DFT results

r2SCAN run on NbOs2Ir in P4/mmm, No. 123 finished: mean atomic volume = 14.8 A^3/atom
r2SCAN run on GeSi2O6 in I-42d finished: mean atomic volume = 15.1 A^3/atom
r2SCAN+rVV10 run on RaBaTe2 in R-3m, No. 166 finished: mean atomic volume = 45.0 A^3/atom
r2SCAN+rVV10 run on UAsTe in I4/mmm, No. 139 finished: mean atomic volume = 25.7 A^3/atom; vs experimental value: volume 24.79 Å³/atom (diffraction)